Simulation summary

We ran SOGGA11 on AgSeO2F [P21/m] (remark: doubtful) and found that its directionally averaged hole effective mass (harmonic mean) is 2.641 m_0.

When VSi [P213] is calculated with PET-OMat-S (machine-learned potential), the longitudinal wave speed c_L in a polycrystal is 7.146 km s⁻¹, the v_t (polycrystal) is 3.555 km s⁻¹ and the Debye temperature (elastic) is 500.0 K.

When Hf2S2SeTe [No. 11] is calculated with PET-OMat-S (machine-learned potential) (remark: doubtful: it relaxed to a cell whose proportions differ from the given one's by over 8%), the lowest q = 0 optical phonon frequency ν_opt (minus sign if imaginary) is 29.77 cm⁻¹.

When CdMgSeTe [No. 160] is calculated with DFT-HSE06, the calculated band-gap energy is 1.82 eV.

We ran SevenNet-l3i5 (machine-learned potential) on HfTiRhAg3 [No. 99] (remark: without LO-TO splitting) and found that its highest Γ-point phonon frequency is 193 cm⁻¹.

When BaIrPb [P4/nmm] (at 6 GPa) is calculated with optB86b-vdW, the electronic density of states near the Fermi level (within about 0.2 eV) is 0.721 states/eV per atom.

When GdI3O9 [No. 14] is calculated with DFT-PBEsol, the ρ is 6.029 g/cm^3, the avg. NN distance r_NN is 1.882 angstrom, the unit cell dimension a is 8.695 angstrom, the b-axis length is 5.805 angstrom, the lattice constant c is 16.40 angstrom and the β (conventional cell) is 114.8 degrees. Measurements on it find a density of 5.7 g/cm³ (single crystal) and a = 8.761, b = 5.908 Å (single crystal, single-crystal X-ray diffraction, on the paper's own axes).

We ran DFT-HSE06 on Cs2OsCl2Br4 [I4/mmm] and found that its magnetic moment is 0.22 μB/atom.

We ran DFT-HSE06 on Au3BiSe4 [No. 121] (cell parameters taken from Ag3BiSe4) and found that its calculated band-gap energy is 0.00 eV.

We ran DFT (LDA) on NbIrGa5 [P4/mmm] (remark: doubtful: it includes the strain energy of another functional's geometry) and found that its heat of formation is -0.29 eV/atom.

When Ba2NiF6 [P-3m1] is calculated with DFT-HSE06, the heat of formation is -3.51 eV/atom.

When Hf2MoGe2 [No. 127] is calculated with DFT-PBEsol, the bulk modulus is 174 GPa.

We ran DFT-PBEsol on WV3O8 [P2/m] and found that its electronic density of states near the Fermi level (within about 0.4 eV) is 0.482 states/eV per atom, its spin polarisation in the vicinity of the Fermi level is 62.84 % and its highest spin magnetic moment among all atomic sites is 1.336 μB.

We ran r²SCAN+rVV10 on CdGeIn2O5 [P3m1] and found that its heat of formation is -1.37 eV/atom.

When CsTaF6 (cesium hexafluorotantalate(V)) [No. 166] is calculated with DFT-HSE06, the cell volume per atom is 20.5 A^3/atom.

When Zn3InBiSe6 [No. 146] (cell parameters taken from Zn3TlInSe6) is calculated with MS2, the calculated min. direct gap is 1.830 eV.